Calculated properties

PdPtCuIn in #47 was studied in r2SCAN meta-GGA, where its calculated band gap E_g equals 0.00 eV. BaNb2O6 in Pmma was studied in GW (G0W0@r2SCAN), where its calculated band gap E_g equals 3.42 eV. When BaNb2O6 (C2221) is measured, the band gap is 3.77 eV (powder, diffuse reflectance). Within r2SCAN meta-GGA, CaEu2SbO6 in #14 is found to have a calculated band gap E_g of 0.00 eV. Within r2SCAN meta-GGA, BaYRh4 in #216 is found to have a calculated band gap E_g of 0.00 eV. BaGaAlS4 in #125 was studied in HSE06 hybrid DFT, where its calculated band gap E_g equals 3.81 eV. Within HSE06 hybrid DFT, FeAlO2Cl2 in #25 is found to have a calculated band gap E_g of 2.94 eV. Within HSE06 hybrid DFT, KNa2NpI6 in #146 is found to have a calculated band gap E_g of 3.60 eV. CsAg2MoBr8 in #2 was studied in r2SCAN+U+rVV10, where its calculated band gap E_g equals 0.13 eV. Ca4Ir7As6 in #229 was studied in r2SCAN meta-GGA, where its calculated band gap E_g equals 0.00 eV. RbAcGeO4 in P21/m was studied in r2SCAN meta-GGA, where its calculated band gap E_g equals 4.23 eV. Ra2(NO3)(OH)3 in P-62m was studied in HSE06 hybrid DFT, where its calculated band gap E_g equals 4.32 eV. Within HSE06 hybrid DFT, HfSiS in #129 is found to have a calculated band gap E_g of 0.00 eV. Measurements on it find a band gap of 0 eV (PbFCl-type tetragonal, metallic, no gap).